berlinite AlPO4: theory against experiment

### Density
| source | value | notes |
|---|---|---|
| PBE | 2.453 g/cm³ | calculated |
| experiment | 2.618 g/cm³ | berlinite (α-quartz type), 298 K, X-ray diffraction |
| experiment | 2.56 g/cm³ | berlinite |
| experiment | 2.58 g/cm³ | berlinite |
| experiment | 2.566 g/cm³ | trigonal, 293 K |

### Lattice constant c
| source | value | notes |
|---|---|---|
| PBE | 11.17 Å | calculated |
| experiment | 10.97 Å | berlinite, 298 K, X-ray diffraction |
| experiment | 10.96 Å | hexagonal |
| experiment | 10.91 Å | C8, quartz type, form stable below 800 C |
| experiment | 10.95 Å | diffraction |

### Lattice constant a
| source | value | notes |
|---|---|---|
| PBE | 5.058 Å | calculated |
| experiment | 4.94 Å | hexagonal |

### Formation energy
| source | value | notes |
|---|---|---|
| PBE | -2.624 eV/atom | calculated |
| experiment | -1733.9 kJ/mol, or -2.9951 eV/atom | formation enthalpy, berlinite, single crystal, 298 K |
| experiment | -1734 kJ/mol, or -2.995 eV/atom | formation enthalpy, hexagonal, 298.15 K |
| experiment | -1733 kJ/mol, or -2.9936 eV/atom | formation enthalpy, hexagonal, 298 K |
| experiment | -1733.4 kJ/mol, or -2.9942 eV/atom | formation enthalpy, berlinite, 298.15 K |

### Volume
| source | value | notes |
|---|---|---|
| SevenNet-l3i5 (machine-learned potential) | 13.78 Å³/atom | calculated |
| PBE | 13.75 Å³/atom | calculated |
| CHGNet 0.3.0 (machine-learned potential) | 13.93 Å³/atom | calculated |
| MACE-MPA-0+D3(BJ) (machine-learned potential) | 12.95 Å³/atom | calculated |
| experiment | 12.86 Å³/atom | diffraction |
| experiment | 12.88 Å³/atom | 298 K, diffraction |